Simulation summary

crystal & symmetry & case & method & result & measured \\
\hline
Heusler MgNi₂In & - & - & PBEsol+DMFT & largest local d moment surviving at long times in the paramagnet 0.082 Bohr magnetons; largest instantaneous d-shell magnetic moment 0.911 Bohr magnetons; quasiparticle mass renormalization 1.326 & - \\
Sn2SiGeO8 & I-4m2 & - & SevenNet-0 (machine-learned potential) & mean atomic volume 11.5 Å3/atom & - \\
monoclinic Mg₂La₂Au₂Si₃Ge & C2 & - & DFT-r2SCAN & mean bond length between the Au site and its 8 nearest neighbours 2.847 Å & - \\
tetragonal NaNbO₃ (sodium niobate) & P4mm & - & DFT-r2SCAN & mean atomic volume 12.5 Å3/atom & NaNbO3 (Pbcm): volume 11.88 Å³/atom (diffraction) \\
TlSbF6 & R-3m & +1.5% shear strain between [1-100] and [11-20] & DFT-r2SCAN & average nearest-neighbor distance 2.035 Å; shortest Tl–neighbor distance in the first coordination shell 2.989 Å; longest Tl–neighbour distance in the first coordination sphere 3.145 Å & - \\
tetragonal Pt₂AgIn & P4/mmm & - & DFT-HSE06 & bulk elastic modulus 169 GPa & - \\
monoclinic LiTaNb₂O₈ & Cm & - & DFT-PBEsol & average ε_∞ 4.839; zero-frequency electronic refractive index (directional average) 2.200 & - \\
orthorhombic Ti₂V₂C₃N & Cmmm & - & DFT-r2SCAN & formation energy from the elements -1.00 eV atom⁻¹ & - \\
rhombohedral PtPbF₆ & R-3 & - & r2SCAN0 & theoretical bandgap 5.40 eV & - \\
CuAu-ordered GaAlN2 & P-4m2 & +3.38% shear strain between [100] and [001] & GLLB-SC & theoretical lowest direct bandgap 4.434 eV & - \\
rhombohedral Cd₃Zn₂Te₅ & R3m & - & DFT-HSE06 & lowest Γ-point phonon frequency excluding acoustic modes (imaginary reported as negative) 23.74 1/cm & - \\
orthorhombic ZrTi₂O & Cmmm & - & DFT-HSE06 & mean atomic volume 14.6 Å3/atom & - \\